formula; space group; case; functional; remark; average volume per atom [Å^3/atom]; experiment
CrRh3; Pm-3m, cubic; -; PET-OMat-S (machine-learned potential); -; 13.6; -
PbB2ZrSO5; P1, triclinic; -; PBEsol; -; 13.8; -
GeTe2; Fdd2; -3% biaxial strain in the (001) plane; PBEsol; -; 34.0; -
ZnCdHg3STe4; Cm, monoclinic; -; HSE06; -; 32.0; -
La4Zn; I4/mmm; -; r2SCAN+SOC; -; 33.0; -
VMnIn2; F-43m, cubic; -; MACE-MPA-0 (machine-learned potential); -; 17.9; -
Hf3N2; C2/m, monoclinic; -; rVV10; -; 14.3; -
TlTeO3F; P21/m; -; r²SCAN; -; 17.1; -
V2Ru; P-3m1, trigonal; -; SCAN; -; 13.1; -
RbKS; P4_2/mmc, tetragonal; -; PET-OMAD-S+D3(BJ) (machine-learned potential); -; 33.4; -
D022 TaPd3; I4/mmm, tetragonal; +1.2% [100] uniaxial strain; PET-MAD-S 1.6 (machine-learned potential); -; 15.2; unstrained TaPd3 (I4/mmm): volume = 15.01 Å³/atom (diffraction)
HfSeTe; P3m1, trigonal; P = 1.5 GPa; LDA; -; 24.5; -
BaFeRhP2; I-4m2; -; optPBE-vdW; -; 19.3; -
As2Se3; Pnma; -; rev-vdW-DF2; doubtful: it relaxed to a cell whose proportions differ from the given one's by over 8%; 25.1; As2Se3 (P21/c): volume = 25.93 Å³/atom (diffraction)
RbKAg2Te2; P-3m1, trigonal; -; MACE-MPA-0 (machine-learned potential); -; 34.8; -
In2S3; R-3c, rhombohedral; (11-20) plane strained biaxially by -3%; r²SCAN; -; 21.6; unstrained In2S3 (R-3c): volume = 21.83 Å³/atom (diffraction)